DFT results

According to PET-OMat-S (machine-learned potential), ZnMgSe2 (space group P3m1) (remark: without LO-TO splitting) has an ω_max(Γ) of 280 cm^-1.

According to PBE, hcp magnesium metal (space group P6_3/mmc) (remark: without LO-TO splitting) has an ω_max(Γ) of 246 cm^-1. As measured, Mg (P63/mmc) has a highest zone-centre phonon of 7.23 THz (hcp, 290 K, Γ3+ mode, from force-constant fit to measured phonon data).

At the PET-OMAD-S (machine-learned potential) level, delafossite copper gallium oxide (space group R-3m) (at 2.5 GPa) (remark: without LO-TO splitting) shows an ω_max(Γ) of 710 cm^-1. In the lab, CuGaO2 (rhombohedral delafossite, R-3m) at ambient pressure shows a highest zone-centre phonon of 729 cm⁻¹ (Raman spectroscopy).

At the PBE level, B2 AgSc (space group Pm-3m) (remark: without LO-TO splitting) shows an ω_max(Γ) of 158 cm^-1.

According to PBE, cubic perovskite CsCaF3 (space group Pm-3m) (remark: without LO-TO splitting) has an ω_max(Γ) of 328 cm^-1.

At the PBEsol level, rock salt calcium sulphide (space group Fm-3m) (-0.8% (111) biaxial strain) (remark: without LO-TO splitting) shows an ω_max(Γ) of 237 cm^-1. When unstrained CaS (Fm-3m) is measured, the highest zone-centre phonon is 229 cm⁻¹ (single crystal, infrared reflection).

According to PET-OMAD-S (machine-learned potential), InAl2P2As (space group P3m1) (remark: without LO-TO splitting) has an ω_max(Γ) of 413 cm^-1.

At the PBEsol level, diamond (carbon) (remark: without LO-TO splitting) shows an ω_max(Γ) of 1310 cm^-1. In the lab, it shows a highest zone-centre phonon of 1332 cm⁻¹ (diamond, single crystal, T2g, Raman).